crystal	symmetry	case	observed	functional	remark	result
W4Se3Te5	Pm	-	-	r²SCAN+D3(BJ)	-	V/N 24 Å³/atom
Nb₈C₃N₅	Amm2, orthorhombic	+2.25% uniaxial strain along [010], other dimensions held	-	AM05	-	electronic density of states near the Fermi level (within about 0.4 eV) 0.440 states/eV per atom
wurtzite AlP	P63mc	-	AlP (F-43m): bulk modulus 95 GPa	DFT (PBEsol)	-	bulk elastic modulus 87 GPa
Pd₂SrAsP	I4mm, tetragonal	-	-	DFT (LDA)	doubtful: it includes the strain energy of another functional's geometry	formation enthalpy -0.9 eV per atom
4H-Ge	P6₃/mmc, hexagonal	-1.2% biaxial strain in the (0001) plane	-	GFN1-xTB (tight binding)	-	strain energy 3.184 meV/atom; mean in-plane stress σ∥ (positive = tensile) -1.768 GPa
brucite-type H₂NiO₂	-	+1.5% biaxial strain in the (0001) plane	unstrained H2NiO2 (P-3m1): highest zone-centre phonon 3634 cm⁻¹ (powder, FTIR spectroscopy)	rev-vdW-DF2	without LO-TO splitting	ω_max(Γ) 3593 cm⁻¹
MoO₃	Cmcm, orthorhombic	-	MoO3 (Pnma): volume 12.68 Å³/atom (diffraction)	r²SCAN+rVV10	-	V/N 12 Å³/atom
β-Li₃N	-	+1.5% biaxial strain in the (10-10) plane	-	MACE-MPA-0 (machine-learned potential)	-	strain energy 1.750 meV/atom; mean in-plane stress σ∥ (positive = tensile) 2.050 GPa
BiMgK	P4/nmm, tetragonal	-	-	DFT (r2SCAN)	-	V/N 34 Å³/atom
ScNiO3	R3	-	-	DFT (PBEsol)	doubtful: the cells may be in different spin or electronic states, so their differences needn't come from the stated change	theoretical bandgap energy 0.0 eV
Ru₅Ta₄Ti	P4/mmm, tetragonal	-	-	PET-OMAD-S (machine-learned potential)	-	elastic tensor component C44 83.18 GPa; Poisson's ratio νH in the Hill approximation 0.362; longitudinal sound speed in the polycrystalline material 4.987 km/s; S-wave velocity of the polycrystalline material 2.318 km/s; θD^el 313.9 K
SnC	P6₃/mmc, hexagonal	-	-	DFT (PBEsol)	-	V/N 16 Å³/atom
WTa₃C₄	C2/c, monoclinic	-	-	RPBE	doubtful: it includes the strain energy of another functional's geometry	formation enthalpy -0.4 eV per atom
ordered Hf₀.₇₅Zr₀.₂₅O₂	Amm2, orthorhombic	+1% uniaxial strain along [001]	-	DFT (PBE)	-	cell parameter a 3.595 Å; cell parameter along the b axis 7.186 Å; cell length c 10.59 Å; volumetric mass density 9.164 g/cm^3; ⟨dNN⟩ 2.062 Å; smallest first-neighbour distance of oxygen 2.057 Å
ordered AgIn₀.₅Ga₀.₅S₂	I4̄, tetragonal	-	-	PBE+D3(BJ)	-	theoretical minimum direct energy gap 0.649 eV
rhodochrosite (MnCO₃)	-	-	-	PBE+U	-	S-wave velocity of the polycrystalline material 3.507 km/s; θD^el 530.6 K
CuNd₂O₄	I4/mmm, tetragonal	+0.75% biaxial strain in the (001) plane	CuNd2O4 (I4/mmm): ordered moment 1.3 μB (for Nd, roughly, at 0.4 K, by neutron scattering, on a single crystal)	PBEsol+U	-	electronic density of states near the Fermi level (within about 0.2 eV) 1.161 states/eV per atom; electron spin polarization in an energy window around EF 94.11 %; largest local spin magnetic moment μ_spin 2.760 μ_B
zinc-blende ZnS	F-43m	+1% biaxial strain in the (111) plane	unstrained ZnS (cubic, F-43m): band gap 3.68 eV (298 K)	GW (G₀W₀@PBE)	-	theoretical minimum direct energy gap 3.135 eV
ReMo₂WSe₈	P6̄m2, hexagonal	+1% biaxial strain in the (0001) plane	-	PBE+D3(BJ)	-	net magnetization 0.0 μB per atom
Pt2Mo-type Ni₂V	Immm, orthorhombic	-	-	DFT (r2SCAN)	-	lowest zone-centre optic mode frequency (negative when imaginary) 189.3 cm⁻¹
Cu₂MgSiO₄	P3̄m1, trigonal	at 4 GPa	-	DFT (PBE)	-	cell parameter a 2.917 Å; cell length c 11.61 Å; volumetric mass density 4.727 g/cm^3; ⟨dNN⟩ 1.847 Å; smallest first-neighbour distance of magnesium 2.018 Å; first-shell Mg bond distance (max.) 2.018 Å
GeHf₃O₈	P2/m, monoclinic	-	-	MACE-MPA-0 (machine-learned potential)	-	V/N 12 Å³/atom
CuNaH₂O₂	C2, monoclinic	-	-	MACE-MPA-0+D3(BJ) (machine-learned potential)	-	formation enthalpy -1.1 eV per atom
elpasolite LaLiCs₂Cl₆	-	-	-	DFT (r2SCAN)	without LO-TO splitting	ω_max(Γ) 275 cm⁻¹
H₂S	P4₂nm, tetragonal	-	-	rev-vdW-DF2	-	me* 0.36 m₀
Co₃RuGeSi₃	R3, rhombohedral	+1.5% biaxial strain in the (0001) plane, other dimensions held	-	DFT (PBEsol)	-	theoretical bandgap energy 0.0 eV
wurtzite InAs	P63mc	at 3 GPa	InAs (F-43m) at ambient pressure: volume 27.79 Å³/atom (diffraction)	DFT (r2SCAN)	-	V/N 27 Å³/atom
ThGd	Pm-3m	-	-	DFT (r2SCAN)	not the ground state; without LO-TO splitting	ω_max(Γ) 86 cm⁻¹
MnTe	Fm-3m	-	MnTe (P63/mmc): volume 25.08 Å³/atom (diffraction)	DFT (PBE)	not the ground state	V/N 23 Å³/atom
Al₄CuRu	P4/mmm, tetragonal	-	-	PET-OMAD-S (machine-learned potential)	-	G_Hill 56.73 GPa; E_Hill 145.3 GPa; elastic tensor component C11 202.9 GPa; elastic tensor component C12 40.99 GPa; elastic tensor component C13 65.51 GPa; elastic tensor component C33 255.6 GPa
AuSrSi₃	I4mm, tetragonal	-	a = 4.409, c = 9.947 Å	DFT (PBE)	-	cell parameter a 4.431 Å; cell length c 10.04 Å; volumetric mass density 6.215 g/cm^3; ⟨dNN⟩ 2.688 Å
AsSbSeTe₂	Cm, monoclinic	-	-	rev-vdW-DF2	doubtful: it includes the strain energy of another functional's geometry	formation enthalpy -0.1 eV per atom